(111) Cu₂O surface (Fd-3m, no. 227), half a plane of Cu termination above O, from the bulk band edges by hybrid DFT (HSE06) -> ionisation energy 5.2 eV [measured: Cu2O (cuprite, simple cubic, Pn-3m): ionisation energy = 5.62 eV ((111) face, 300 K, photoemission with 6 eV laser light)]
(021) Pt₂PdCaO₆ surface (Cmmm, no. 65), 2 O termination above O, from the bulk band edges by hybrid DFT (HSE06) -> ionisation energy 6.0 eV